Computed values

Ta₄C₃N in Pm-3m by PBE (remark: without LO-TO splitting) → highest zone-center phonon frequency 613 cm-1
orthorhombic germanium(II) sulfide by optB88-vdW → formation energy -0.48 eV/atom; vs experimental value: formation enthalpy -69 kJ/mol (orthorhombic)
niobia in I4/mmm by SevenNet-0 (machine-learned potential) → volume 19.7 Å³/atom; vs experimental value: Nb2O5 (C2/c): volume 11.91 Å³/atom (diffraction)
NiAs-type manganese monoselenide in P6₃/mmc by r2SCAN → theoretical band gap 1.00 eV; vs experimental value: MnSe (NaCl type, Fm-3m): band gap 2.5 eV
Ti₃Hf₂C₂N₃ in R3m by PET-OMat-S (machine-learned potential) → elastic constant C44 170.7 GPa, Poisson's ratio (Hill average) 0.228, longitudinal speed of sound in a polycrystal 7.371 km/s, transverse speed of sound in a polycrystal 4.377 km/s, elastic Debye temperature 653.2 K
GaAl2P2N in Imm2 by vdW-DF → lowest optical phonon at the zone centre (negative if imaginary) 108.1 cm⁻¹
stannite-type Cu₂HgGeS₄, -1% biaxial strain in the (001) plane by SevenNet-0 (machine-learned potential) → volume 20.4 Å³/atom; vs experimental value: unstrained Cu2HgGeS4 (I-42m): volume 19.84 Å³/atom (diffraction)
nickel monoxide in R-3m by PBEsol → elastic constant C44 103.1 GPa, largest spin moment on one atom 1.263 μB, Poisson's ratio (Hill average) 0.346, longitudinal speed of sound in a polycrystal 6.784 km/s, transverse speed of sound in a polycrystal 3.294 km/s, elastic Debye temperature 535.0 K; vs experimental value: ordered moment 2 μB (rhombohedral, for Ni, neutron diffraction), Poisson's ratio 0.28 (single crystal, 298 K, Voigt-Reuss-Hill average of measured pseudocubic elastic constants), longitudinal speed of sound 6.58 km/s (trigonal, single crystal, 296 K, Hill average from single-crystal constants, ultrasonic pulse), transverse speed of sound 3.651 km/s (trigonal, single crystal, 296 K, Hill average from single-crystal constants, ultrasonic pulse), Debye temperature 579.2 K (trigonal, single crystal, 296 K, from elastic constants, ultrasonic pulse)
Al₃GaSb₄ in P-43m, +2% biaxial strain in the (001) plane by GW (G0W0 from PBE) → theoretical band gap 0.83 eV
MoSiC₂ in P-4m2 by MACE-MPA-0 (machine-learned potential) (remark: without LO-TO splitting) → highest zone-center phonon frequency 706 cm-1
SnSb2Se2Te2, sheet, +0.8% uniaxial strain along a shortest lattice vector by PBE → energy relative to the unstrained cell 0.253 meV/atom, uniaxial stress, positive in tension 0.616 N/m
Ge₃Si₂C in P3m1, -1% biaxial strain in the (0001) plane by MACE-MPA-0 (machine-learned potential) → volume 18.1 Å³/atom
Ru₂Nb₃N₅ in R-3m by r2SCAN (remark: doubtful) → formation energy -0.49 eV/atom
CuZnSn₂O₆ in R3, at 8 GPa by PBE → density of states at the Fermi level 0.468 states/eV per atom, spin polarisation near the Fermi level -100 %, largest spin moment on one atom 0.636 μB
BiSbTe3 in Immm by SevenNet-l3i5 (machine-learned potential) → shear modulus (Hill average) 8.70 GPa, Young's modulus (Hill average) 24.33 GPa
Cd₃S₂Te in P3m1 by PBE → volume 29.0 Å³/atom
ScH₂F in P4/mmm by PW91 (remark: without LO-TO splitting) → highest zone-center phonon frequency 1473 cm-1
karrooite (magnesium dititanate), +2.25% shear strain between [010] and [001] by GFN1-xTB (tight binding) → theoretical band gap 1.81 eV; vs experimental value: unstrained MgTi2O5 (Cmcm): band gap 3.6 eV (298 K)
3R-tungsten(IV) sulfide, +1% uniaxial strain along [0001] by GFN1-xTB (tight binding) → hole mass (harmonic mean over directions) 0.642 m_e, energy relative to the unstrained cell 0.376 meV/atom, uniaxial stress, positive in tension 0.676 GPa; vs experimental value: WS2 (single layer, P63/mmc): hole mass 0.4 m_e (monolayer, film, 110 K, ARPES)
CGSe in P4/mmm, +3% uniaxial strain along [001] by PET-MAD-S 1.6 (machine-learned potential) → energy relative to the unstrained cell 4.187 meV/atom, uniaxial stress, positive in tension 2.330 GPa
wurtzite SiGe in P6₃mc by PBE → longitudinal speed of sound in a polycrystal 6.227 km/s, transverse speed of sound in a polycrystal 3.817 km/s, elastic Debye temperature 448.5 K
Sn₃SiO₈ in C2/m by optB88-vdW → mean electron effective mass 0.23 m_e
Zr₂Si₃C₅ in P3m1 by PET-OMat-S (machine-learned potential) → lowest optical phonon at the zone centre (negative if imaginary) 40.28 cm⁻¹
ScBa₂TaO₆ in Amm2 by TPSS → mean electron effective mass 0.53 m_e
InPS₄ in I-4 by PET-OMAD-S+D3(BJ) (machine-learned potential) → bulk modulus 32 GPa
Ge₄Si₃C in Pm by LDA → formation energy 0.30 eV/atom
YHfCo₁₁ in Imm2 by PBEsol → lattice constant a 4.637 Å, lattice constant b 8.315 Å, lattice constant c 8.259 Å, density 9.549 g/cm³, mean distance to the nearest neighbour 2.376 Å, shortest distance from Y to its first shell of neighbours 2.745 Å
Ge₃Si in Cm, -3% biaxial strain in the (001) plane by PBEsol → lattice constant a 12.77 Å, lattice constant b 3.861 Å, lattice constant c 11.41 Å, density 4.797 g/cm³, mean distance to the nearest neighbour 2.376 Å, shortest distance from Ge to its first shell of neighbours 2.360 Å
AgBiSeTe in R3m, -1.2% biaxial strain in the (11-20) plane by PBEsol (remark: doubtful: the k-points may have missed a band edge, or a crossing of bands) → mean electron effective mass 0.34 m_e
W₂TiReS₈ in P3m1, +2% uniaxial strain along [11-20] by PBE+D3(BJ) → largest spin moment on one atom 0.317 μB, energy relative to the unstrained cell 2.798 meV/atom, uniaxial stress, positive in tension 2.818 GPa
Pb₂MoWO₈ in I-4, -2% uniaxial strain along [110] by PBEsol (remark: doubtful) → mean electron effective mass 1.13 m_e
Pb₂BiTaO₆ in Fm-3m by SevenNet-l3i5 (machine-learned potential) → volume 15.9 Å³/atom